{"formula": "(010) Bi2Se2Te surface", "sg": "Immm", "case": "8.7 Å slab", "xc": "r²SCAN", "calculated smallest direct gap [eV]": 0.493, "observed": "bulk Bi2Se2Te (alloy, R-3m): band gap 0.25 eV (ARPES at 10-80 K)"}
{"formula": "(001) LaBrI2 surface", "sg": "P21/m", "case": "15.0 Å slab", "xc": "GW (G0W0@r²SCAN)", "calculated smallest direct gap [eV]": 5.476}
{"formula": "GaNbO4", "sg": "Pnc2", "xc": "WC", "calculated smallest direct gap [eV]": 3.203}
{"formula": "(100) ordered Cd0.5Zn0.5S surface", "sg": "Pna21", "case": "10.2 Å slab", "xc": "HSE06", "calculated smallest direct gap [eV]": 2.822}
{"formula": "(100) Li4OBr2 surface", "sg": "I4/mmm", "case": "9.7 Å slab", "xc": "r²SCAN+D3(BJ)-ATM", "calculated smallest direct gap [eV]": 4.656}
{"formula": "CeO2", "case": "(111) film, about 9 Å thick", "xc": "HISS", "calculated smallest direct gap [eV]": 4.328}
{"formula": "(11-20) Ga4InPAs4 surface", "sg": "R3m", "case": "4.0 Å slab", "xc": "r²SCAN", "calculated smallest direct gap [eV]": 2.114}
{"formula": "orthorhombic SiP2", "sg": "Pnma", "xc": "HISS", "calculated smallest direct gap [eV]": 2.341, "hole mass (harmonic mean over directions) [m_e]": 0.708, "observed": "smallest direct gap 2.26 eV (orthorhombic layered, polarisation-resolved reflectance contrast)"}